DFT results

## PbSiN2 in I-42d, on the lattice of CaSiN2
HSE12 results
computed band gap Eg: 1.17 eV

## ScTiZr6 in P-6m2
PBEsol+DMFT results
long-time d-shell moment in the paramagnet (maximum over sites): 0.172 Bohr magnetons
maximum instantaneous local moment of a d shell: 1.636 Bohr magnetons
quasiparticle mass enhancement 1/Z: 1.046

## orthorhombic Cr3C2 in Pnma, at 4.5 GPa
PBEsol results
near-Fermi-level density of states (DOS, window half-width ≈ 0.4 eV): 0.671 states/eV per atom

## monoclinic BiSe2 in C2/m
PET-MAD-S 1.6+D3(BJ) (machine-learned potential) results
average volume per atom: 27.7 Å^3/atom

## trigonal Ge2Ga2Te5 in P-3m1, biaxial ε∥ = +0.5%, (0001) plane
r²SCAN+rVV10 results
average volume per atom: 27.0 Å^3/atom

## orthorhombic Al2B5N4P3 in Imm2
r²SCAN results
computed band gap Eg: 0.00 eV

## triclinic Ti4CaSrO10 in P1
r²SCAN results
average volume per atom: 13.0 Å^3/atom

## Sb4SSeTe4, two-dimensional (2D) nanosheet, uniaxially strained by -1% along a shortest lattice vector
PBEsol results
remark: doubtful
IP: 4.88 eV

## hexagonal NiCu3 in P63/mmc, constrained to the Cu3Al lattice
LDA results
near-Fermi-level density of states (DOS, window half-width ≈ 0.2 eV): 0.522 states/eV per atom

## tetragonal CoCrCaC2 in I-4m2, parallel spin alignment
r²SCAN results
remark: doubtful
total magnetic moment per atom: 0.25 μ_B/atom

## tetragonal Ag2Rh4HfSi in P4/mmm, constrained to the HfRh4Zn2Si lattice
WC results
computed band gap Eg: 0.00 eV

## antiperovskite Ca3SnO in Pm-3m, -1.5% uniaxial strain along [111]
HSE06 results
unit-cell parameter a: 4.815 Å
density: 3.792 g/cm3
average nearest-neighbour interatomic distance: 2.603 Å
min. Sn–1NN distance: 3.385 Å
largest Sn–ligand distance in the first coordination shell: 3.424 Å
⟨ε⊥⟩: 0.217 %
measured: unstrained Ca3SnO (Pm-3m): a = 4.834 Å (diffraction)

## monoclinic SnMg3Si2O8 in C2/m
SevenNet-l3i5 (machine-learned potential) results
average volume per atom: 12.5 Å^3/atom

## triclinic CoMoNb in P1
PBEsol results
formation energy per atom: 0.08 eV/atom

## TiNbZn4 in F-43m
PET-MAD-S 1.6 (machine-learned potential) results
lowest optical-branch frequency at the BZ center (negative for an imaginary mode): 95.78 cm^-1

## monoclinic C7H8N2O2 in Cc
r²SCAN+D3(BJ) results
direction-averaged hole mass mh (harmonic mean): 2.422 m0

## rhombohedral Ga5In2P5Sb2 in R3m, at 1.5 GPa
PET-OMAD-S (machine-learned potential) results
average volume per atom: 23.3 Å^3/atom

## rhombohedral Cr2Sr3O8 in R-3m, uniaxial [0001] strain of +1.5%
r²SCAN results
near-Fermi-level density of states (DOS, window half-width ≈ 0.4 eV): 0.380 states/eV per atom
spin polarisation of the electronic states near the Fermi level: 100 %
highest spin magnetic moment among all atomic sites: 1.002 Bohr magnetons
strain energy per atom: 1.447 meV/atom
axial stress under uniaxial loading (tensile positive): 2.320 GPa

## Ir7RhNi2 in P3m1
optB88-vdW results
near-Fermi-level density of states (DOS, window half-width ≈ 0.2 eV): 1.386 states/eV per atom

## orthorhombic BAl3P2As2 in Cmm2
HSE06 results
computed band gap Eg: 1.40 eV

## rock-salt NbC in Fm-3m
HISS results
average volume per atom: 10.9 Å^3/atom
measured: volume = 11.16 Å³/atom (diffraction)

## KNa2P in Pmmn
PET-OMat-S (machine-learned potential) results
formation energy per atom: -0.30 eV/atom

## monoclinic SnNi6Sc4Ge3 in Pm, at 3 GPa
r²SCAN results
largest Sc–ligand distance in the first coordination shell: 3.091 Å
dilatation ΔV/V: -2.226 %

## monoclinic Al3InSTe5 in Cm, at 1.5 GPa
r²SCAN+rVV10 results
direction-averaged hole mass mh (harmonic mean): 0.740 m0